DFT results

compound; symmetry; system; experimental value; theory; remark; result
CdZrCSe; P3m1; on the lattice of MgZrCSe; -; HSE06@PBE; -; theoretical smallest direct gap 1.414 eV
hafnium cobalt phosphide Hf2Co12P7; P-6, no. 174; without spin polarization; -; PW91; doubtful: it includes the strain energy of another functional's geometry; energy relative to the ferromagnetic start 13.91 meV per Co atom
FeI3O9; P63; +2.4% uniaxial strain along [0001], other dimensions held; -; DFT (PBE); not the ground state; uniaxial stress, positive in tension 0.614 GPa
WTeMo2O12; Cm; -0.5% biaxial strain in the (001) plane; -; DFT (PBEsol); -; "lattice constant a 10.64 Å; lattice constant b 10.64 Å; lattice constant c 3.878 Å; density 5.262 g/cm³; mean distance to the nearest neighbour 1.815 Å; shortest distance from W to its first shell of neighbours 1.786 Å"
anatase-type ZrO2; I41/amd; +0.5% uniaxial strain along [001]; ZrO2 (phase not stated): static permittivity = 25 (gate dielectric); DFT (PBEsol); -; static dielectric constant 15
WTiO4; Cmmm; +3% biaxial strain in the (010) plane, other dimensions held; -; r2SCAN meta-GGA; -; "mean distance to the nearest neighbour 2.015 Å; shortest distance from O to its first shell of neighbours 2.006 Å; longest distance from O to its first shell of neighbours 2.033 Å"
manganese bismuth telluride MnBi2Te4; -; free-standing 2D crystal, under an in-plane biaxial strain of +6%; -; DFT (PBEsol); -; electron affinity 4.8 eV
indium gallium selenide InGaSe2; P-3m1, no. 164; -; -; PBEsol+D3; -; electron effective mass 0.08 electron masses
La2Si2O7; P2_1/m, no. 11; -; -; vdW-DF-cx; -; theoretical smallest direct gap 4.935 eV
B2 VFe; -; keeping the VRu lattice; unstrained VFe (Pm-3m): bulk modulus = 176 GPa (ultrasonic pulse-echo); DFT-LDA; -; bulk modulus 114 GPa
scandium indium gallium oxide ScInGa2O6; P-3m1, no. 164; sheared by +3% between the [0001] and [1-100] axes; -; DFT-LDA; -; hole mass (harmonic mean over directions) 1.932 m_e
KMgF3 fluoroperovskite; -; +1% (110) biaxial strain; -; DFT-LDA; -; theoretical smallest direct gap 6.825 eV
W3MoS8; Imm2; +0.75% biaxial strain in the (010) plane; -; PBE+D3(BJ); -; "lattice constant a 3.176 Å; lattice constant b 24.17 Å; lattice constant c 5.502 Å; density 7.108 g/cm³; mean distance to the nearest neighbour 2.409 Å; shortest distance from S to its first shell of neighbours 2.404 Å"
strontium calcium fluoride SrCa2F6; I4/mmm, no. 139; +2% biaxial strain in (001), no Poisson relaxation; -; DFT (PBE); -; electron effective mass 0.55 electron masses
ScVPSb; P6_3mc, no. 186; sheared by +1.12% between the [0001] and [11-20] axes; -; DFT (PBE); doubtful; density of states within about 0.2 eV of the Fermi level 0.336 states/eV per atom
MnFe2Ni9 intermetallic; P-3m1, no. 164; -; -; DFT (PBEsol); -; magnetic moment 1.2 μB per atom